Simulation summary

[vdW-DF2] hcp terbium: lattice constant a = 3.678 Å, lattice constant c = 5.769 Å [expt.: a = 3.599, c = 5.696 Å]
[LAK] skutterudite cobalt triarsenide (space group Im-3): lattice constant a = 8.340 Å [expt.: a = 8.206 Å (skutterudite, 298 K)]
[r2SCAN+D3] La10OSe14 (space group I41/acd): lattice constant a = 15.911 Å, lattice constant c = 21.042 Å [expt.: a = 15.92, c = 21.065 Å (293 K, diffraction)]
[HSEsol] Pd (space group Fm-3m): lattice constant a = 3.868 Å [expt.: a = 3.891 Å]
[r2SCAN+rVV10] CsGeB3O7 (space group Pna21): lattice constant a = 9.524 Å, lattice constant b = 9.652 Å, lattice constant c = 6.988 Å [expt.: a = 9.542, b = 9.823, c = 7.009 Å (293 K, diffraction, on the paper's own axes)]
[r2SCAN0] tetragonal europium orthovanadate (space group I41/amd): lattice constant a = 7.208 Å, lattice constant c = 6.331 Å [expt.: a = 7.241, c = 6.368 Å (zircon, 300 K, powder XRD)]
[revPBE] cementite (Fe3C) (space group Pnma): lattice constant a = 5.060 Å, lattice constant b = 6.760 Å, lattice constant c = 4.514 Å [expt.: a = 5.084, b = 6.742, c = 4.514 Å (120 K, diffraction, on the paper's own axes)]
[r2SCANh] ferroelectric lithium tantalate (space group R3c): lattice constant a = 5.124 Å, lattice constant c = 13.772 Å [expt.: a = 5.152, c = 13.777 Å (ferroelectric R3c, 300 K, hexagonal setting, powder XRD)]
[optB86b-vdW] chromium monoboride (space group Cmcm): lattice constant a = 2.915 Å, lattice constant b = 7.815 Å, lattice constant c = 2.906 Å [expt.: a = 2.972, b = 7.865, c = 2.93 Å (powder, X-ray diffraction, on the paper's own axes)]
[DFT-HSE06] rock-salt SrO (space group Fm-3m): lattice constant a = 5.154 Å [expt.: a = 5.161 Å (NaCl type)]
[r2SCAN+D4] c-zirconia: lattice constant a = 5.080 Å [expt.: a = 5.12 Å (cubic fluorite, value depends on stabiliser content)]
[BLYP] Au2Hf (space group I4/mmm): lattice constant a = 3.663 Å, lattice constant c = 8.865 Å [expt.: a = 3.52 Å (MoSi2 type)]
[rVV10] In2La2BaS7 (space group Pbam): lattice constant a = 11.724 Å, lattice constant b = 12.569 Å, lattice constant c = 4.108 Å
[r2SCANh] hambergite (Be2BO4H): lattice constant a = 4.417 Å, lattice constant b = 9.742 Å, lattice constant c = 12.126 Å [expt.: a = 4.43, b = 9.776, c = 12.194 Å (diffraction, on the paper's own axes)]
[MS2] Sc5Si3 (space group P63/mcm): lattice constant a = 7.875 Å, lattice constant c = 5.810 Å [expt.: a = 7.861, c = 5.812 Å (Mn5Si3 type)]
[DFT (LDA)] wolframite-type manganese molybdate: lattice constant a = 4.451 Å, lattice constant b = 5.407 Å, lattice constant c = 4.744 Å, cell angle β = 91.19 degrees